Within PBEsol, BeZnSe2 in R3m (+1.5% biaxial strain in the (0001) plane) is found to have a unit cell dimension a of 3.867 angstrom, a cell parameter along the c axis of 18.60 angstrom, a calculated density of 4.805 g/cm3, a mean nearest-neighbour (NN) spacing of 2.289 angstrom, a smallest first-neighbour distance of zinc of 2.408 angstrom and a distance from Zn to its farthest first-shell neighbor of 2.432 angstrom.

Within PET-OMat-S (machine-learned potential), Hf2MoTiN4 in I4/mmm is found to have an elastic stiffness c44 of 72.63 GPa, a νH of 0.322, a speed of sound (longitudinal, polycrystalline) of 6.269 km s⁻¹, a polycrystalline transverse sound velocity of 3.214 km s⁻¹ and a Debye temperature (elastic) of 484.2 K.

Within r2SCAN, CsCl-type YZn (ε_biax = +2% in the (001) plane) is found to have a computed band gap of 0.00 eV. In experiments on unstrained YZn (Pm-3m), the band gap is 0 eV (a metal, no gap).

Within B3LYP, Mg2Si in Fm-3m (-0.8% uniaxial strain along [111]) is found to have a computed direct band gap of 3.071 eV. As measured, unstrained Mg2Si (Fm-3m) has a smallest direct gap of 2.17 eV (roughly, at 77 K, by reflectivity).

antifluorite lithium telluride (uniaxial strain ∥ [111]: -1.2%) was studied in HSE06, where its computed band gap equals 3.53 eV.

beta-H2CdO2 (ε_biax = -1% in the (0001) plane) was studied in PBEsol+D3, where its E_strained − E_unstrained equals 0.928 meV per atom and its half-trace of the in-plane stress tensor (compression negative) equals -1.612 GPa.

Within PBEsol, NbMoGe4 in P4/mmm is found to have a unit cell dimension a of 3.327 angstrom, a cell parameter along the c axis of 8.335 angstrom, a calculated density of 8.629 g/cm3 and a mean nearest-neighbour (NN) spacing of 2.705 angstrom.

SiC (silicon carbide) in P63/mmc was studied in PBEsol, where its enthalpy of formation equals 0.43 eV/atom. Measurements on SiC (phase not stated) find a formation enthalpy of -15 kcal/mol (298 K).

Ge1 Hf1 Ni1 in F-43m (ε_biax = -3.6% in the (001) plane) was studied in PBE, where its average volume per atom equals 16.1 Å³/atom.

Within PBEsol, Al1 B1 P2 in R3m (ε_biax = -0.5% in the (11-20) plane) is found to have a Voigt–Reuss–Hill shear modulus of 72.50 GPa, a modulus of elasticity (Hill average) of 178.7 GPa, an E_strained − E_unstrained of 0.753 meV per atom, a half-trace of the in-plane stress tensor (compression negative) of -1.356 GPa and a νH of 0.233.

c-boron nitride (uniaxial strain ∥ [001]: +2.4%) was studied in PBEsol on HSE06 bands with spin–orbit coupling, where its one-third of the trace of the electron mobility tensor at 300 K equals 1038 cm²/(V s), its electron mobility parallel to the applied stress at 300 K equals 1319 cm²/(V s), its mean transverse electron mobility (⊥ to the loading axis, 300 K) equals 897.5 cm²/(V s), its isotropically averaged hole mobility (T = 300 K) equals 445.2 cm²/(V s), its longitudinal hole mobility μh (along the stress, T = 300 K) equals 483.8 cm²/(V s) and its mean hole mobility transverse to the applied stress at 300 K equals 426.0 cm²/(V s). Experimentally, BN (cubic, F-43m) has a hole mobility of 500 cm²/(V s) (5e+18 carriers per cm³, Hall mobility, p-type). Experimentally, BN (zincblende, F-43m) has an electron mobility of 200 cm²/(V s) (n-type, highest achieved, donor density 6e16 cm-3).

Within SevenNet-l3i5 (machine-learned potential), rock-salt TaC in Fm-3m (-0.5% biaxial strain in the (001) plane) is found to have a wavenumber of the lowest-lying optical phonon at the Brillouin zone centre (negative if imaginary) of 485.1 cm⁻¹.

Within PBEsol, zinc-blende cadmium telluride in F-43m (+1% biaxial strain parallel to (001), zero out-of-plane strain) is found to have a hole effective mass mh* harmonically averaged over directions of 0.127 m₀, an E_strained − E_unstrained of 1.770 meV per atom and a half-trace of the in-plane stress tensor (compression negative) of 0.857 GPa. As measured, unstrained CdTe (zincblende, F-43m) has a hole mass of 0.66 m_e (77 K).

Al1 Cu1 Ru2 in Fm-3m was studied in PBEsol, where its wavenumber of the lowest-lying optical phonon at the Brillouin zone centre (negative if imaginary) equals 154.8 cm⁻¹.

rock-salt ZrC in Fm-3m was studied in PBEsol, where its bulk modulus B0 equals 237 GPa. In experiments on ZrC (Fm-3m), the bulk modulus is 214.2 GPa (NaCl type (B1), 298 K, porous sample, density 6.118 g/cm3).

Within vdW-DF2, NaNCO in R3m is found to have a hole effective mass mh* harmonically averaged over directions of 2.323 m₀.